TiNbAl6 in Cmmm, neutral aluminum vacancy (site 2 of 3), 48-atom cell
functional: PBE
mean outward shift of the defect site's first shell of neighbours: -0.045 Å
largest shift of a host atom: 0.150 Å

SnGeN2 in Ima2, (010) facet, 7.8 Å film
functional: HSE06
computed smallest direct gap: 2.555 eV

TaNbW12 in Cmmm
functional: PET-MAD-S 1.6 (machine-learned potential)
bulk modulus: 217 GPa

ZnSiAsSb in R3m, (11-20) facet, 6.1 Å film
functional: PBEsol
density of states within about 0.2 eV of the Fermi level: 0.449 states/eV per atom

PdNiGe2 in Pmn2_1, (100) facet, 5.4 Å film
functional: PW91
work function: 4.30 eV

wolframite-type ScNbO4 in P2/c, (001) surface, 10.1 Å film
functional: PBEsol
surface energy: 1.30 J/m2

FeCo in P-6m2
functional: PBEsol
volume: 9.8 Å³/atom
experimental value: FeCo (Pm-3m): volume = 11.66 Å³/atom (diffraction)

Ta2O5 in Cmmm
functional: PBE
volume: 14.2 Å³/atom
experimental value: Ta2O5 (Pmmm): volume = 12.73 Å³/atom (diffraction)